Compound & Space group & System & Functional & Result & experiment \\
\hline
Cu$_2$Ni$_5$ & Immm & - & EAM (force field) & minimum optical phonon frequency ω$_{min}$ at the Γ point (imaginary modes negative) 81.69 cm-1 & - \\
Li2O & Pnma & -3% biaxial strain in the (100) plane & rigid-ion Morse (force field) & volume 7.4 A^3/atom & unstrained Li2O (Fm-3m): volume = 8.18 Å³/atom (diffraction) \\